DFT results

When CrTa₂C₃ (space group C2/m, #12) is calculated with SevenNet-l3i5 (machine-learned potential), the V/N is 10.5 Å³/atom.
We ran PET-OMat-S (machine-learned potential) on Cd₂MgS₃ (space group Cmc2₁, #36) and found that its V/N is 25.1 Å³/atom.
We ran Stillinger-Weber (force field) on Hg2ZnTe3 (space group Imm2) and found that its V/N is 31.8 Å³/atom.
We ran vdW-DF2 on Al₂GaAs₃ (space group P3̄m1, #164) and found that its V/N is 25.1 Å³/atom.
When FeZnTe2 (space group P-4m2) (+3.6% uniaxial strain along [110]) is calculated with rev-vdW-DF2, the V/N is 25.1 Å³/atom.
When unstrained ScAlO3 (Pnma) is measured, the volume is 9.30 Å³/atom (diffraction). We ran rigid-ion Morse (force field) on ScAlO3 perovskite (space group Pnma) (-1.2% biaxial strain in the (001) plane) and found that its V/N is 9.3 Å³/atom.
We ran GFN1-xTB (tight binding) on Ge₇Si (space group P3m1, #156) and found that its V/N is 24.0 Å³/atom.
We ran PBE+D4 on Al₂PSb (space group P3m1, #156) and found that its V/N is 24.4 Å³/atom.
When Sn₂CuAgNi₄ (space group Pm, #6) is calculated with PET-OMat-S (machine-learned potential), the V/N is 14.1 Å³/atom.
When Zn4S3Se (space group Pm) (-0.75% uniaxial strain along [001]) is calculated with DFT-r2SCAN, the V/N is 20.3 Å³/atom.
As measured, NbC (Fm-3m) has a volume of 11.16 Å³/atom (diffraction). We ran SCAN on rock-salt NbC (space group Fm-3m) and found that its V/N is 11.4 Å³/atom.
We ran DFT-PBEsol on InGe (space group I-4m2) and found that its V/N is 22.1 Å³/atom.
When Sn₄SSe₂Te (space group Cm, #8) is calculated with PET-OMat-S (machine-learned potential), the V/N is 28.6 Å³/atom.
Experiment gives RuSrO3 (Pnma) a volume of 12.08 Å³/atom (diffraction). When cubic RuSrO₃ (space group Pm3̄m, #221) is calculated with DFT-PBE (remark: not the ground state), the V/N is 12.5 Å³/atom.
Experiment gives Ga2Au (Fm-3m) a volume of 18.57 Å³/atom (diffraction). When Ga₂Au (space group Fm3̄m, #225) is calculated with RPBE, the V/N is 20.7 Å³/atom.
When PdZnPb8 (space group C222) (+1.6% biaxial strain in the (010) plane) is calculated with PET-OMAD-S (machine-learned potential), the V/N is 28.0 Å³/atom.